DFT results

Formula; Symmetry; Case; Method; Remark; Result; measured
rhombohedral SrTlSCl; R3m; -; GW (G0W0 from r2SCAN); -; "theoretical widest band gap in the vicinity of the Fermi level 4.127 eV; theoretical energy separation between the highest filled and lowest empty states 4.127 eV"; -
Zn2SiO4-V; Imma; As substituting for Zn (site 2 of 3), 1 in 8; r²SCAN; -; "theoretical widest band gap in the vicinity of the Fermi level 2.881 eV; theoretical energy separation between the highest filled and lowest empty states 0.000 eV"; undoped Zn2SiO4 (willemite, R-3): band gap = 5.4 eV
tetragonal ordered In0.5Ga0.25Al0.25As; I-42m; lead on the gallium site (Pb_Ga), substitution level 1/5; HSE06; -; "theoretical widest band gap in the vicinity of the Fermi level 0.490 eV; maximum local spin moment 0.049 μB"; -
monoclinic ordered InP0.125As0.875; Cm; sulfur on the arsenic site (S_As) (site 4 of 7), substitution level 1/21; HSE06; -; "theoretical widest band gap in the vicinity of the Fermi level 0.226 eV; theoretical energy separation between the highest filled and lowest empty states 0.000 eV"; -
orthorhombic MgZnSiO4; Pmc21; lithium on the magnesium site (Li_Mg), substitution level 1/4; DD-r2SCANH; -; "theoretical widest band gap in the vicinity of the Fermi level 4.960 eV; theoretical energy separation between the highest filled and lowest empty states 1.530 eV; net μ_spin per cell 1 μB; maximum local spin moment 0.355 μB"; -
wolframite-type NiWO4; -; -; SOGGA; not the ground state; "theoretical widest band gap in the vicinity of the Fermi level 0.472 eV; theoretical energy separation between the highest filled and lowest empty states 0.472 eV"; band gap = 2.97 eV (wolframite)
triclinic Al16P10SiAs5; P1; close dopant pair; HSE06; doubtful; theoretical widest band gap in the vicinity of the Fermi level 1.262 eV; -
rhombohedral SrSnS3; R-3; vanadium on the tin site, substitution level 1/6; HSE06; -; "theoretical widest band gap in the vicinity of the Fermi level 1.912 eV; theoretical energy separation between the highest filled and lowest empty states 1.912 eV; net μ_spin per cell 1 μB; maximum local spin moment 1.074 μB"; -
K2PbCr2O8; R-3m; neutral Cr vacancy, 26-atom cell; DD-r2SCANH; -; "theoretical widest band gap in the vicinity of the Fermi level 4.159 eV; theoretical energy separation between the highest filled and lowest empty states 4.159 eV"; -
orthorhombic BeHgZnS3; Imm2; arsenic on the sulfur site (As_S) (next to 2 Be), substitution level 1/15; HSE06; -; "theoretical widest band gap in the vicinity of the Fermi level 1.132 eV; theoretical energy separation between the highest filled and lowest empty states 0.807 eV; net μ_spin per cell 1 μB; maximum local spin moment 0.240 μB"; -
rhombohedral KHS; R3m; -; GGA-PBEsol; -; "theoretical widest band gap in the vicinity of the Fermi level 3.178 eV; theoretical energy separation between the highest filled and lowest empty states 3.178 eV"; -
monoclinic ordered HfSn0.5Ge0.5O4; C2/m; neutral hafnium vacancy (V_Hf), periodic cell with 36 atoms; GGA-PBEsol; -; "theoretical widest band gap in the vicinity of the Fermi level 2.225 eV; theoretical energy separation between the highest filled and lowest empty states 0.000 eV"; -
rhombohedral CsNa2Bi; R-3m; neutral cesium vacancy (V_Cs), periodic cell with 32 atoms; HSE06; -; "theoretical widest band gap in the vicinity of the Fermi level 0.418 eV; theoretical energy separation between the highest filled and lowest empty states 0.000 eV"; -
tetragonal BeCd4Se5; I-4; phosphorus on the selenium site (P_Se) (next to 4 Cd), substitution level 1/15; HSE06; -; "theoretical widest band gap in the vicinity of the Fermi level 1.575 eV; theoretical energy separation between the highest filled and lowest empty states 0.000 eV; net μ_spin per cell 0.987 μB; maximum local spin moment 0.201 μB"; -
rutile GeO2; -; hydrogen on the oxygen site (H_O), substitution level 1/16; r²SCAN; -; "theoretical widest band gap in the vicinity of the Fermi level 2.891 eV; theoretical energy separation between the highest filled and lowest empty states 0.000 eV"; undoped GeO2 (rutile, P42/mnm): band gap = 4.68 eV (10 K, optical absorption)
Pb3SnTe4; R-3m; -; GGA-PBEsol; -; "theoretical widest band gap in the vicinity of the Fermi level 0.438 eV; theoretical energy separation between the highest filled and lowest empty states 0.438 eV"; -